DFT results

r²SCAN run on NbTiSi (#107) finished: ρλ perpendicular to the c-axis = 13.87 10⁻¹⁶ Ω m², ρ0λ along c = 9.158 10⁻¹⁶ Ω m²
HSE06 run on YLi2NaP2 (#164) finished: computed min. direct gap = 2.102 eV, hole conductivity effective mass (directional harmonic mean) = 0.314 m₀
r²SCAN run on SnZnCu2S2TeSe (#8) finished: volume per atom = 22.7 A^3/atom
r²SCAN run on Sn2CaS3 (#164) finished: conduction-band effective mass = 0.24 m₀
HSE12s run on AlCrF6 (#148) finished: computed E_gap = 6.91 eV
r²SCAN run on ZrNiCuAl (P63mc) finished: room-temperature resistivity = 45.6 μΩ-cm
r2SCAN+rVV10 run on SnSeS4 (P2/m), at 4 GPa (remark: without LO-TO splitting) finished: top zone-centre optical mode = 360 1/cm
rVV10 run on copper selenite (#2) (remark: not the ground state) finished: volume per atom = 14.3 A^3/atom [observed: CuSeO3 (P21/c): volume 13.36 Å³/atom (diffraction)]
HSE06 run on GaAg2Sr (#166) finished: volume per atom = 25.1 A^3/atom
PBEsol run on zirconium monogermanide (#63) finished: near-Fermi-level density of states (DOS, window half-width ≈ 0.2 eV) = 0.325 states/eV per atom, mean Fermi velocity ⟨vF⟩ = 4.366 10⁵ m/s
HISS run on ZrRhAu2 (P4/mmm) finished: lowest q = 0 optical phonon frequency ν_opt (minus sign if imaginary) = 87.48 1/cm
WC run on fluorite-type CoSi2 (Fm-3m), -3% uniaxial strain along [111], other dimensions held finished: near-Fermi-level density of states (DOS, window half-width ≈ 0.2 eV) = 0.332 states/eV per atom, mean Fermi velocity ⟨vF⟩ = 7.553 10⁵ m/s
rev-vdW-DF2 run on NiIr2La2 (#71) (remark: doubtful: it includes the strain energy of another functional's geometry) finished: formation energy per atom = -0.60 eV atom⁻¹
r2SCAN+D3(BJ) run on Zn3Mg2Se4Te (#160) finished: hole conductivity effective mass (directional harmonic mean) = 0.465 m₀
HSE06+D3(BJ) run on InTe (R3m), -3% biaxial strain in the (0001) plane finished: computed min. direct gap = 1.628 eV, strain energy Es = 13.87 meV atom⁻¹, average in-plane stress (tensile positive) = -2.337 GPa [observed: unstrained InTe (tetragonal TlSe-type, I4/mcm): band gap 0.4 eV (77 K, scanning tunnelling spectroscopy)]
PBEsol run on ZnSr2O3 (#62) finished: polycrystalline transverse sound velocity = 3.056 km s⁻¹, elastic-constant Debye temperature TD = 416.9 K
HSE06 run on Zn2K3RbAs2H2 (#6), -3.6% [001] uniaxial strain, lateral dimensions fixed finished: computed E_gap = 2.41 eV
HSE06 run on CdThNAs (#166) finished: computed E_gap = 1.14 eV
PET-OMat-S (machine-learned potential) run on Mg6SeTe5 (#146), +3% isotropic strain within the (10-10) plane (remark: without LO-TO splitting) finished: top zone-centre optical mode = 256 1/cm
r²SCAN run on ZnZrSc2N (#123) finished: volume per atom = 17.0 A^3/atom
HISS run on TaNi6Tl (P4/mmm) finished: computed E_gap = 0.00 eV
PET-OMat-S (machine-learned potential) run on Al3Nb3Si2C4 (#164) finished: formation energy per atom = -0.10 eV atom⁻¹
GLLB-SC run on Sr4Se3S (#221) finished: conduction-band effective mass = 0.43 m₀
HSE06 run on Pt2PdFe (#123), +1.5% [110] uniaxial strain, lateral dimensions fixed finished: magnetic moment = 1.27 Bohr magnetons per atom
PBEsol run on MgCd (P4/mmm) finished: ρ0λ along c = 7.902 10⁻¹⁶ Ω m²
LDA run on Pb4GeSn3 (Amm2) finished: lowest q = 0 optical phonon frequency ν_opt (minus sign if imaginary) = 23.33 1/cm
RPA@r2SCAN run on cubic CaSiO3 perovskite (Pm-3m) finished: formation energy per atom = -3.12 eV atom⁻¹ [observed: CaSiO3 (wollastonite, P-1): formation enthalpy -1634.1 kJ/mol, or -3.3872 eV/atom (298 K)]
HSE06 run on ZnK2GeCl6 (#146) finished: computed E_gap = 4.86 eV
PBEsol run on Be3CdS4 (#160), pressurized to 0.5 GPa (remark: without LO-TO splitting) finished: top zone-centre optical mode = 644 1/cm
PET-MAD-S 1.6 (machine-learned potential) run on Mg3Se2Te (Imm2) finished: formation energy per atom = -1.33 eV atom⁻¹
r2SCAN+D3(BJ) run on SO3 (P21/c), +2.25% biaxial strain in the (001) plane, other dimensions held finished: mean nearest-neighbour distance = 1.464 angstrom, distance from oxygen to the closest atom in its first coordination shell = 1.408 angstrom, maximum distance from O to its first-shell neighbors = 1.634 angstrom
v2-sregTM run on PtRu (#123) finished: near-Fermi-level density of states (DOS, window half-width ≈ 0.4 eV) = 1.345 states/eV per atom